crystal & space group & case & functional & remark & max. atomic spin moment m$_{s}$ [Bohr magnetons] & experiment \\
\hline
Sr4Fe3F14 & P-62m & - & r2SCAN & - & 3.680 & - \\
PbFe$_{2}$HfO$_{6}$ & P4/mmm, #123 & at p = 6 GPa & PBEsol & doubtful & 1.523 & - \\
cerium monoxide (CeO) & R3m, #160 & at p = 6 GPa & PBEsol & not the ground state & 0.739 & - \\
CsNiBO$_{3}$ & P2$_{1}$2$_{1}$2$_{1}$, #19 & - & PBE+U & - & 1.780 & - \\
BaV2Ga2O7 & P1 & - & PBE+U & - & 1.880 & - \\
chromium tribromide (CrBr$_{3}$) & - & 2D slab & HSE06 & - & 2.983 & - \\
Cu$_{2}$Mn$_{3}$SbO$_{8}$ & R$\bar{3}$m, #166 & - & PBE+U & - & 4.240 & - \\
CuAlCr4S8 & F-43m & +2% biaxial strain in the (111) plane & PW91 & - & 2.708 & unstrained CuAlCr4S8 (F-43m): ordered moment 2.2 μB (for Cr, 2 K, powder neutron diffraction) \\
MgCrVO5 & C2/c & - & r2SCAN & - & 1.850 & - \\
Li$_{2}$PtMnF$_{7}$ & Imma, #74 & - & PBE+U & - & 4.660 & - \\
MgMnOSe & Pm, #6 & - & PBEsol & - & 4.606 & - \\
CdCoO2 & P-4m2 & - & PBEsol & - & 2.304 & - \\
AgFeHf$_{2}$F$_{11}$ & C2/m, #12 & - & PBE+U & - & 3.800 & - \\
MgCo$_{3}$O$_{4}$ & Amm2, #38 & - & r2SCAN & not the ground state & 2.642 & - \\
LiV$_{2}$ZnO$_{6}$ & R3, #146 & - & r2SCAN & - & 0.850 & - \\
Sr$_{2}$SnMnO$_{6}$ & P4/mmm, #123 & - & r2SCAN & not the ground state & 2.871 & - \\